Formula  Symmetry  System  Method  Remark  Result  experiment
W$_2$C$_3$  Cmcm  -  r²SCAN  -  mass density 13.95 g/cm3; mean NN distance 1.871 Å; cell parameter a 2.827 Å; lattice parameter b 17.54 Å; cell length c 3.876 Å; average distance from C to its 2 nearest neighbors 1.904 Å  -
MgCaPN$_3$  Cm  1 + 1 superlattice  r²SCAN  -  mass density 3.074 g/cm3; mean NN distance 1.837 Å; cell parameter a 5.963 Å; lattice parameter b 10.32 Å; cell length c 4.824 Å; conventional unit-cell parameter β 90.17 °  -
Ru$_2$SiGe  R$\bar{3}$m  2 + 2 superlattice  r²SCAN  -  mass density 9.649 g/cm3; mean NN distance 2.520 Å; cell parameter a 4.183 Å; cell length c 20.63 Å; average distance from Si to its 8 nearest neighbors 2.551 Å; average distance from Ge to its 8 nearest neighbors 2.585 Å  -
AlInSe$_3$  R3m  -  r²SCAN+D3(BJ)  -  mass density 4.964 g/cm3; mean NN distance 2.480 Å; cell parameter a 3.915 Å; cell length c 28.63 Å; average distance from Al to its 4 nearest neighbors 2.431 Å  -
PtNiFeV  P4/mmm  2 + 2 superlattice  GGA-PBEsol  doubtful  mass density 12.16 g/cm3; mean NN distance 2.540 Å; cell parameter a 3.685 Å; cell length c 14.50 Å; average distance from Pt to its 12 nearest neighbors 2.647 Å; average distance from Ni to its 12 nearest neighbors 2.537 Å  -
NbTaTi$_2$C$_3$  Cm  1 + 1 superlattice  r²SCAN  -  mass density 8.010 g/cm3; mean NN distance 2.131 Å; cell parameter a 10.19 Å; lattice parameter b 3.116 Å; cell length c 5.371 Å; conventional unit-cell parameter β 99.70 °  -
MoTiS$_2$Te$_2$  P3m1  -  r²SCAN+rVV10  -  mass density 5.720 g/cm3; mean NN distance 2.533 Å; cell parameter a 3.439 Å; cell length c 13.13 Å; average distance from Te to its 3 nearest neighbors 2.752 Å  -
Zn$_2$Sn$_2$Ge$_2$P$_2$BiAs  P1  2 + 2 superlattice  r²SCAN  -  mass density 6.095 g/cm3; mean NN distance 2.485 Å; cell parameter a 4.066 Å; lattice parameter b 6.375 Å; cell length c 18.12 Å; average distance from As to its 4 nearest neighbors 2.604 Å  -
NiCuCo$_4$Ru$_6$  P3m1  2 + 2 superlattice  GGA-PBEsol  -  mass density 10.95 g/cm3; mean NN distance 2.502 Å; cell parameter a 2.628 Å; cell length c 48.91 Å; average distance from Ni to its 12 nearest neighbors 2.567 Å; average distance from Cu to its 12 nearest neighbors 2.604 Å  -
AgCuNb$_{10}$  Cmmm  2 + 2 superlattice  r²SCAN  -  mass density 8.749 g/cm3; mean NN distance 2.773 Å; cell parameter a 4.601 Å; lattice parameter b 13.45 Å; cell length c 13.50 Å; average distance from Cu to its 14 nearest neighbors 2.993 Å  -
WMoZr$_2$Se$_8$  Pm  1 + 1 superlattice  r²SCAN+D3(BJ)  -  mass density 6.736 g/cm3; mean NN distance 2.574 Å; cell parameter a 6.091 Å; lattice parameter b 3.463 Å; cell length c 12.98 Å; conventional unit-cell parameter β 99.98 °  -
Ir$_6$MoMn  P$\bar{6}$m2  1 + 1 superlattice  r²SCAN  -  mass density 18.98 g/cm3; mean NN distance 2.701 Å; cell parameter a 5.485 Å; cell length c 4.380 Å; average distance from Mo to its 12 nearest neighbors 2.724 Å; average distance from Mn to its 12 nearest neighbors 2.720 Å  -
ZrHf$_2$GeN$_4$O$_2$  P4mm  1 + 1 superlattice  HSE  -  mass density 6.238 g/cm3; mean NN distance 1.956 Å; cell parameter a 3.893 Å; cell length c 10.70 Å; average distance from Zr to its 5 nearest neighbors 2.094 Å; average distance from Ge to its 5 nearest neighbors 1.983 Å  -
RuTaGe  Pnma  -  r²SCAN  -  mass density 12.82 g/cm3; mean NN distance 2.540 Å; cell parameter a 6.306 Å; lattice parameter b 3.958 Å; cell length c 7.363 Å; average distance from Ta to its 16 nearest neighbors 3.026 Å  -
AgAuAl2S4  P3m1  2 + 2 superlattice  HSE  -  mass density 5.537 g/cm3; mean NN distance 2.392 Å; cell parameter a 3.511 Å; cell length c 27.37 Å; average distance from Ag to its 4 nearest neighbors 2.650 Å; average distance from Au to its 4 nearest neighbors 2.644 Å  -
L12 Ir$_3$Zr  Pm$\bar{3}$m  -  r²SCAN  -  mass density 17.86 g/cm3; mean NN distance 2.800 Å; cell parameter a 3.960 Å; average distance from Zr to its 12 nearest neighbors 2.800 Å  a = 3.943 Å (diffraction)